First-principles data

Hf2SSe3 [Pm] by r2SCAN+D3(BJ) -> calculated band-gap energy 0.83 eV; vs experiment: Hf2SSe3 (alloy, P-3m1): band gap 1.35 eV (300 K, optical absorption edge)